Simulation summary

When the cobalt rhodium arsenide CoRhAs [No. 62] is calculated with PBEsol, the B0 is 196 GPa.
When Co1 Ga1 Ni3 Ti2 Zn1 [No. 160] is calculated with r2SCAN, the B0 is 176 GPa.
We ran r2SCAN on intermetallic Y2V3Ni [No. 5] and found that its B0 is 76 GPa.
When the lanthanum molybdenum oxide LaMoO3 [No. 62] is calculated with r2SCAN+U, the B0 is 177 GPa.
We ran r2SCAN+rVV10 on Sn2Sb [R-3m] and found that its B0 is 40 GPa.
We ran r2SCAN on intermetallic Ta2Ru3 [No. 12] and found that its B0 is 280 GPa.
When MnCr2VTe6 [P-31c] is calculated with r2SCAN, the B0 is 46 GPa.
We ran r2SCAN on the titanium chromium manganese carbide Ti10Cr2Mn5C2 [No. 139] and found that its B0 is 113 GPa.
We ran r2SCAN+U on Y5V2O12 [P-1] and found that its B0 is 159 GPa.
When gallium phosphate [No. 63] is calculated with r2SCAN, the B0 is 75 GPa.
When Mg4Co2Pd5Sb4 [P-42m] is calculated with r2SCAN, the B0 is 101 GPa.
We ran r2SCAN+U on the neodymium copper oxide Nd2Cu2O5 [No. 84] and found that its B0 is 151 GPa.
We ran r2SCAN on intermetallic LuScVFe3 [No. 186] and found that its B0 is 94 GPa.
When the sodium manganese gallium telluride Na2Mn2GaTe5 [No. 5] is calculated with r2SCAN, the B0 is 24 GPa.
We ran r2SCAN on intermetallic Cu2Ga3 [No. 123] and found that its B0 is 102 GPa.
We ran r2SCAN on scandium aluminate [No. 63] and found that its B0 is 233 GPa. When ScAlO3 (orthorhombic perovskite, Pnma) is measured, the bulk modulus is 232 GPa (298 K).
When intermetallic CsIn4Bi3 [No. 167] is calculated with r2SCAN+rVV10, the B0 is 31 GPa.
We ran r2SCAN+U on β-bismuth ferrite and found that its B0 is 181 GPa. In experiments on BiFeO3 (R3c), the bulk modulus is 100 GPa (powder, synchrotron XRD in a diamond anvil cell at room temperature).
When CdCr2Te4 [Fd-3m] is calculated with r2SCAN+rVV10, the B0 is 57 GPa.
When intermetallic Li2MnPd3 [No. 166] is calculated with r2SCAN, the B0 is 89 GPa.
We ran r2SCAN on W3Mn3C [Fd-3m] and found that its B0 is 206 GPa.
When copper pyrovanadate [No. 43] is calculated with r2SCAN, the B0 is 81 GPa. When Cu2V2O7 (C2/c) is measured, the bulk modulus is 53.9 GPa (single crystal, single-crystal X-ray diffraction in helium).
We ran r2SCAN on MnCuPo2 [P4/nmm] and found that its B0 is 16 GPa.
We ran r2SCAN on the scandium cobalt gallium germanide Sc3Co3GaGe2 [No. 189] and found that its B0 is 113 GPa.